Zr₂AlSi₂ (space group No. 127) was studied in DFT (r2SCAN), where its net spin moment equals 0.00 Bohr magnetons per atom.
Within DFT (r2SCAN), MoCd₈Zn₇Si₁₆P₃₂ (space group No. 82) is found to have a bulk modulus K of 88 GPa.
Within DFT (r2SCAN), YZrSn (space group No. 129) (metal: Cs) is found to have a reduction limit V_red (vs. Cs) of 0.00 V and a first-step Cs uptake capacity of 0 mAh/g.
A neutral Vac_S center in Cd₅TeS₄ (space group No. 119) was studied in DFT (r2SCAN), where its change in net magnetic moment per vacancy equals 0.00 μ_B.
CuIn3P2Te2 (space group P-4m2) was studied in a search for surface states (r2SCAN), where its calculated extent of unoccupied surface states into the band gap equals 0.00 eV, its calculated extent of occupied surface states into the band gap equals 0.00 eV and its calculated energy range of the band gap covered by surface states equals 0.00 eV.
The (170) facet of Y₃Pd₂In₃ (space group No. 63) was studied in DFT (r2SCAN), where its γ_surf equals 1.01 J/m².
beta-mercury(II) chromate was studied in DFT (r2SCAN), where its formation energy from the elements equals -1.32 eV atom⁻¹.
The (001) facet of HfMoNi₆ (space group No. 25) (nonmagnetic calculation) was studied in DFT (r2SCAN), where its γ_surf equals 2.35 J/m².
Within DFT (r2SCAN), Zr₅Al₃ (space group No. 140) is found to have a formation energy from the elements of -0.43 eV atom⁻¹. Experimentally, it has a formation enthalpy of -384 kJ/mol, or -0.4975 eV/atom (Knudsen effusion).
A Li_Cd center in MgCdTe₂ (space group No. 115) was studied in r2SCAN+rVV10, against HSE06's band edges, where its defect acceptor level above the valence band edge equals 0.34 eV and its depth ΔE of the deepest defect level from the closer of Ec and Ev equals 0.34 eV.
The (100) facet of Fe₃Co (space group No. 123) was studied in RPBE, where its DFT-RPBE adsorption energy E_ads of O equals -0.65 eV.
The (107) facet of Ta₂Nb₂Pd (space group No. 139) was studied in DFT (r2SCAN), where its γ_surf equals 2.25 J/m².
B2 OsAl was studied in DFT (r2SCAN), where its bulk modulus K equals 257 GPa.
Within DFT (r2SCAN), Mn₁₆Rh₁₅AgSi₁₆ (space group No. 8) is found to have a mean atomic volume of 14.0 Å³ per atom.
The (001) surface of BaIrIn4 (space group Pmma) was studied in DFT (r2SCAN), where its r2SCAN E_ads(CH₄, molecular) equals -0.13 eV.
Ta₆Ga₅ (space group No. 194) was studied in DFT (r2SCAN), where its mean atomic volume equals 16.9 Å³ per atom.
Within DFT (r2SCAN), the (010) facet of SrRh₂O₄ (space group No. 59) is found to have a work function φ of 2.13 eV.
The (001) facet of Tl₃PbBi (space group No. 12) was studied in r2SCAN+rVV10, where its work function φ equals 3.69 eV.
Within DFT (r2SCAN), the (001) facet of WIr₂ (space group No. 71) is found to have a γ_surf of 3.09 J/m².
Within hybrid DFT (HSE06), orthorhombic perovskite strontium hafnium oxide (space group No. 62) is found to have a calculated minimum direct band gap of 5.86 eV, a density of 7.64 g/cm3 and an energy relative to competing phases of -46 meV/atom. In the lab, it shows a density of 7.6 g/cm³ (orthorhombic perovskite). In the lab, SrHfO3 (Pnma) shows a band gap of 6.1 eV (film, spectroscopic ellipsometry).
Si₂Se (space group No. 13) was studied in r2SCAN+rVV10, where its net spin moment equals 0.00 Bohr magnetons per atom.
Within DFT (r2SCAN), the (11-20) surface of Ba2BiSbO6 (space group R-3) is found to have an adsorption energy of atomic hydrogen on a surface anion of -0.54 eV.
Within hybrid DFT (HSE06), Cu₂ZnSnTeSe₃ (space group No. 1) is found to have a calculated minimum direct band gap of 0.75 eV.
Within r2SCAN+U, a neutral Vac_O center in YFeGe₂O₇ (space group No. 12) is found to have a change in net magnetic moment per vacancy of 0.00 μ_B.